First-principles data

Q: What does rSCAN give for the (110) surface of TiVGe4 [F222] (4.3 Å film)?
A: The DOS near EF (about ±0.2 eV) is 0.415 states/eV per atom.

Task: estimate the rev-vdW-DF2 result for Hf3CN2 [I4/mmm].
Answer: DOS near EF (about ±0.2 eV) 0.240 states/eV per atom

Q: What does PBEsol give for a (1 1 0)-oriented surface of LaAg2 [Imma] (4.0 Å film)?
A: The DOS near EF (about ±0.2 eV) is 0.814 states/eV per atom.

Task: estimate the LDA result for hexagonal gallium(II) telluride (remark: doubtful).
Answer: DOS near EF (about ±0.2 eV) 0.017 states/eV per atom

Q: What does PBE give for a (0001)-oriented surface of CrSi2-type HfSn2 (10.1 Å film) (remark: doubtful)?
A: The DOS near EF (about ±0.2 eV) is 0.559 states/eV per atom.

Task: estimate the PBEsol result for the (11-20) surface of TiS [P-6m2] (6.4 Å film).
Answer: DOS near EF (about ±0.2 eV) 0.890 states/eV per atom

Task: estimate the PBEsol result for a (0 1 0)-oriented surface of TiAl (titanium aluminide) [C2/m] (4.4 Å film).
Answer: DOS near EF (about ±0.2 eV) 0.930 states/eV per atom

Q: What does r²SCAN give for the (11-20) surface of AuCuSnBi [P3m1] (6.7 Å film)?
A: The DOS near EF (about ±0.2 eV) is 0.507 states/eV per atom.

Task: estimate the WC result for AuCuSn2 [Pnnm].
Answer: DOS near EF (about ±0.2 eV) 0.310 states/eV per atom

Task: estimate the LDA result for Mn2SiGe [P2_1].
Answer: DOS near EF (about ±0.2 eV) 0.823 states/eV per atom, spin polarisation in the vicinity of the Fermi level -31.44 % and highest spin moment of any atom 1.028 Bohr magnetons

Task: estimate the PBE result for a (0 0 1)-oriented surface of β-manganese dioxide (7.2 Å film) (remark: not the ground state).
Answer: DOS near EF (about ±0.2 eV) 0.520 states/eV per atom, spin polarisation in the vicinity of the Fermi level 76.27 % and highest spin moment of any atom 2.463 Bohr magnetons

Q: What does PBEsol give for a (0 1 0)-oriented surface of VW [Cmmm] (4.4 Å film)?
A: The DOS near EF (about ±0.2 eV) is 1.405 states/eV per atom.

Q: What does PBE give for a (0 1 0)-oriented surface of CaLaCu4Ge4 [C2/m] (8.4 Å film)?
A: The DOS near EF (about ±0.2 eV) is 0.437 states/eV per atom.

Task: estimate the PBE result for a (1 1 1)-oriented surface of Pd3Li [Pm-3m] (4.5 Å film).
Answer: DOS near EF (about ±0.2 eV) 1.106 states/eV per atom

Q: What does r²SCAN give for the (10-10) surface of ZrN [P63/mmc] (8.3 Å film)?
A: The DOS near EF (about ±0.2 eV) is 0.356 states/eV per atom.

Task: estimate the PBEsol result for a (0 1 0)-oriented surface of FeNiB2 [Pmn2_1] (15.6 Å film) (remark: doubtful).
Answer: DOS near EF (about ±0.2 eV) 0.643 states/eV per atom

Experimentally, Ni3Fe (Pm-3m) has an ordered moment of 2.75 μB (for Fe, neutron diffraction).
Q: What does PBE give for awaruite (Ni3Fe)?
A: The DOS near EF (about ±0.2 eV) is 0.766 states/eV per atom, the spin polarisation in the vicinity of the Fermi level is -60.83 % and the highest spin moment of any atom is 2.899 Bohr magnetons.

Q: What does PBE give for Na2Li4InSb [R-3m]?
A: The DOS near EF (about ±0.2 eV) is 0.324 states/eV per atom.

Task: estimate the PBEsol result for a (1 1 0)-oriented surface of AuIn4 [Ccce] (11.3 Å film) (remark: doubtful).
Answer: DOS near EF (about ±0.2 eV) 0.370 states/eV per atom

Task: estimate the r²SCAN+rVV10 result for the (100) surface of Ti2CSi [Pmn21] (8.9 Å film).
Answer: DOS near EF (about ±0.2 eV) 0.399 states/eV per atom

Task: estimate the r²SCAN result for Ga2CO [P3m1].
Answer: DOS near EF (about ±0.2 eV) 0.112 states/eV per atom

Task: estimate the PBEsol result for a (1 1 0)-oriented surface of RuCoAl2 [P4/mmm] (4.1 Å film).
Answer: DOS near EF (about ±0.2 eV) 1.530 states/eV per atom

Q: What does r²SCAN give for Ga3PAsSb [P3m1]?
A: The DOS near EF (about ±0.2 eV) is 0.013 states/eV per atom.

Task: estimate the PBE+D3(BJ)+SOC result for a (0001)-oriented surface of Lu (lutetium) [P6_3/mmc] (16.4 Å film).
Answer: DOS near EF (about ±0.2 eV) 2.135 states/eV per atom